| Crystal | Symmetry | Case | Functional | Remark | Result | measured |
|---|---|---|---|---|---|---|
| TaW2VP4 | P-6m2 | - | PET-OMat-S (machine-learned potential) | without LO-TO splitting | top zone-centre optical mode 420 cm⁻¹ | - |
| orthorhombic Ta₅Al | Cmmm | - | DFT (r2SCAN) | - | lattice parameter a 4.520 Å; cell length b 13.62 Å; lattice constant c 3.439 Å; mass per unit volume 14.62 g/cm3; average nearest-neighbor distance 2.815 Å | - |
| tetragonal ZrS (zirconium monosulfide) | P4/nmm | - | mBEEF | - | DOS within ~0.2 eV of EF 0.635 states/eV per atom | - |
| AlAs (aluminium arsenide) | - | under biaxial strain of -0.75% in the (001) plane | DFT (r2SCAN) | - | strain energy Es 0.985 meV/atom; mean biaxial stress (tension positive) -0.924 GPa | - |
| hexagonal ScCd₂ | P6/mmm | constrained to the ScZn₂ lattice | HSE12s | - | lowest ω_opt(Γ) (< 0 if imaginary) 32.27 cm⁻¹ | - |
| orthorhombic In₂S₂Se | Imm2 | - | PBEsol+D3 | doubtful: it includes the strain energy of another functional's geometry | E_form -0.57 eV atom⁻¹ | - |
| tetragonal MgRh₂NiC | P4/mmm | under biaxial strain of -0.8% in the (110) plane | DFT (LDA) | - | DOS within ~0.2 eV of EF 0.275 states/eV per atom; strain energy Es 1.868 meV/atom; mean biaxial stress (tension positive) -3.115 GPa | - |
| orthorhombic La₂Sc₃P₄As | Imm2 | under biaxial strain of +2.4% in the (010) plane, other dimensions fixed | DFT (r2SCAN) | - | DOS within ~0.2 eV of EF 0.070 states/eV per atom; strain energy Es 16.54 meV/atom; mean biaxial stress (tension positive) 4.507 GPa | - |
| Ruddlesden-Popper distrontium titanate | I4/mmm | under biaxial strain of +0.5% in the (110) plane | DFT (r2SCAN) | - | lowest ω_opt(Γ) (< 0 if imaginary) 113.5 cm⁻¹; mean phonon thermal conductivity κph at a temperature of 300 K 6.163 W/m-K; phonon thermal conductivity perpendicular to the c-axis at 300 K 6.799 W/m-K; lattice thermal conductivity in the c direction at 300 K 4.891 W/m-K; directionally averaged lattice thermal conductivity at 300 K without isotope scattering 6.186 W/m-K | Sr2TiO4 (I4/mmm): thermal conductivity 2.9 W/(m K) (film, 200 nm, along c, 295 K, time-domain thermoreflectance) |
| rhombohedral BaLa₂ZrO₆ | R3 | - | DFT (r2SCAN) | - | volume per atom 17.0 Å³ per atom | - |
| Mo (molybdenum) | - | under biaxial strain of +1.6% in the (111) plane, other dimensions fixed | DFT-PBEsol | - | ρph(300 K) in the ab plane 6.003 μΩ-cm; c-axis resistivity due to electron-phonon scattering at 300 K 5.974 μΩ-cm; e-ph coupling constant 0.446; 300 K electron mean free path 11.82 nm | Mo (bcc, Im-3m): electron–phonon coupling constant 0.41 (by McMillan's formula, Coulomb pseudopotential taken as 0.13); unstrained Mo (Im-3m): resistivity 5.6 μΩ cm (293 K, wire); unstrained Mo (bcc, Im-3m): resistivity 5.4 μΩ cm (ideal (bulk) value) |
| tetragonal Cd₃Hg₂Se₅ | I4̄m2 | - | MS1 | - | volume per atom 29.3 Å³ per atom | - |
| hexagonal Mo₂CP | P6₃/mmc | - | LAK | - | calculated energy gap 0.00 eV | - |
| monoclinic CuIn | C2/m | - | PET-OMAD-S (machine-learned potential) | - | volume per atom 17.4 Å³ per atom | - |
| B19 titanium nickelide | Pmma | - | SevenNet-l3i5 (machine-learned potential) | doubtful: it relaxed to a cell whose proportions differ from the given one's by over 8% | volume per atom 13.4 Å³ per atom | TiNi (P21/m): volume 13.68 Å³/atom (diffraction) |
| orthorhombic CaCdZn₂S₄ | Amm2 | uniaxial strain ∥ [100]: +0.75% | TASK | - | calculated Eg (direct) 3.275 eV | - |
| tetragonal Rb₂BeO₂ | I4/mmm | - | DFT-PBEsol | - | direction-averaged hole mass mh (harmonic mean) 2.095 m₀; GH 10.64 GPa; Hill-averaged Young's modulus 28.70 GPa; elastic constant C11 44.74 GPa; elastic constant C12 20.20 GPa | - |
| CrPdFe2Ni2 | Imm2 | - | HSEsol | not the ground state | magnetic moment per atom 2.04 μ_B/atom | - |
| monoclinic HfTaSi₂CGe₃ | Cm | - | DFT-PBEsol | - | volume per atom 18.0 Å³ per atom | - |
| tetragonal Ca₃AsIBr₂ | P4/mmm | - | B1WC | - | calculated Eg (direct) 2.240 eV | - |
| hexagonal Mn₂N (dimanganese nitride) | P6₃/mmc | - | WC | - | DOS within ~0.2 eV of EF 0.854 states/eV per atom | - |
| hexagonal Ti₃Cu₄Ge₂ | P6̄2m | - | DFT (r2SCAN) | - | lattice parameter a 6.159 Å; lattice constant c 3.832 Å; mass per unit volume 7.163 g/cm3; average nearest-neighbor distance 2.446 Å | - |
| tetragonal Ba₂Cu | I4/mmm | constrained to the Ba₂Ag lattice | rev-vdW-DF2 | - | DOS within ~0.2 eV of EF 1.015 states/eV per atom; Fermi-surface average of vF 3.738 10⁵ m/s | - |
| trigonal TiAs₂O₆Cl₂ | P3̄ | - | r²SCAN+D3(BJ) | - | GH 13.26 GPa; Hill-averaged Young's modulus 29.85 GPa; elastic constant C11 58.40 GPa; elastic constant C12 -3.32 GPa; elastic constant C13 3.96 GPa | - |